Calculated properties

When TlPbI3 (thallium lead iodide) (Pm-3m) is calculated with r2SCAN, the formation energy is -0.75 eV/atom. We ran r2SCAN on Ba2SrSi6N2O12 (P3) and found that its harmonic average of the effective mass of holes over crystal directions is 2.081 m_e. When cubic cesium lead bromide is calculated with r2SCAN, the a-axis lattice constant is 5.933 Å, the mass per unit volume is 4.610 g/cm³, the average nearest-neighbour interatomic distance is 3.212 Å, the minimum first-shell distance around Br is 2.966 Å and the maximum distance from Br to its first-shell neighbors is 2.966 Å. As measured, it has a = 5.874 Å (cubic perovskite). As measured, CsPbBr3 (orthorhombic, Pnma) has a density of 4.87 g/cm³ (300 K). We ran PBE on Ru2Ni2CuAl5 (P2/m) (uniaxially strained by +1.2% along [001]) and found that its DOS near E_F (about ±0.2 eV) is 0.344 states/eV per atom. When IrPtGeSi (Pm) (-1% biaxial strain parallel to (010)) is calculated with PBE, the DOS near E_F (about ±0.2 eV) is 0.155 states/eV per atom, the strain energy is 2.966 meV/atom and the mean biaxial stress (tension positive) is -3.043 GPa. We ran PBE+D3 on ZnGeNAs (P3m1) (pressurized to 7.5 GPa) and found that its DOS near E_F (about ±0.2 eV) is 0.478 states/eV per atom. We ran r2SCAN on Co2PtNiSi4 (Pm) and found that its a-axis lattice constant is 5.146 Å, its unit cell dimension b is 3.336 Å, its c lattice constant is 5.825 Å, its mass per unit volume is 8.037 g/cm³, its average nearest-neighbour interatomic distance is 2.279 Å and its ∠(a, c) of the conventional cell is 90.32 °. We ran PBEsol on PbRuAs2 (R3m) (pressurized to 4 GPa) and found that its a-axis lattice constant is 4.024 Å, its c lattice constant is 20.21 Å, its mass per unit volume is 8.055 g/cm³ and its average nearest-neighbour interatomic distance is 2.424 Å. We ran PBE on ordered Ga0.4Al0.6As (I-4m2) (-0.8% biaxial strain parallel to (001)) (remark: doubtful) and found that its ε(0) is 13.4. We ran SevenNet-0 (machine-learned potential) on alpha-magnesium bismuthide (P-3m1) and found that its elastic stiffness coefficient c44 is 13.75 GPa, its Poisson's ratio ν_H in the Hill approximation is 0.349, its longitudinal acoustic velocity (polycrystalline average) is 2.719 km s⁻¹, its isotropic aggregate V_S is 1.311 km s⁻¹ and its Debye temperature (elastic) is 142.6 K. As measured, it has a longitudinal speed of sound of 3.12 km/s (polycrystal, resonant ultrasound spectroscopy), a transverse speed of sound of 1.522 km/s (polycrystal, resonant ultrasound spectroscopy) and a Debye temperature of 175 K (single crystal, calorimetric, T^3 term of low-temperature heat capacity). We ran rigid-ion Morse (force field) on BaSrCaMgSi2O8 (P3m1) (+3% uniaxial strain along [0001]) and found that its strain energy is 7.110 meV/atom and its uniaxial stress (+ tensile, − compressive) is 5.522 GPa. We ran PBE+D3 on epsilon-gallium telluride and found that its harmonic average of the effective mass of holes over crystal directions is 0.130 m_e. Measurements on GaTe (monoclinic, C2/m) find a hole mass of 1.34 m_e. When ordered Mo0.5W0.5O3 (P4mm) is calculated with PET-OMAD-S (machine-learned potential), the volume is 13.9 Å³/atom. We ran AM05 on MnPd2Sb (P4/mmm) (collinear AFM, moments changing sign from one (100) plane to the next) (remark: doubtful: it includes the strain energy of another functional's geometry) and found that its E − E_FM (FM-initialized reference) is -50.20 meV per Mn atom. When InAl5N6 (Cm) (+2.4% (100) biaxial strain, out-of-plane dimension fixed) is calculated with r2SCAN, the electron effective mass is 0.27 m_e. When InGaN2 (P-4m2) is calculated with PET-OMAD-S (machine-learned potential), the formation energy is -0.26 eV/atom.